Simulation summary

When orthorhombic WBa2O5 (Pnma, orthorhombic) is calculated with HSE12s, the computed minimum direct band gap is 4.510 eV. When it is measured, the band gap is 3.9 eV (powder, UV-vis diffuse reflectance).
We ran r²SCAN on rhombohedral Zn5CdMgO7 (R3m, rhombohedral) and found that its computed minimum direct band gap is 0.848 eV.
We ran r²SCAN+D3(BJ) on monoclinic C18H10F2N2 (P21/c, monoclinic) and found that its computed minimum direct band gap is 2.264 eV.
When orthorhombic HfSi2O6 (C222, orthorhombic) (at a pressure of 5 GPa) is calculated with PBEsol, the computed minimum direct band gap is 5.253 eV.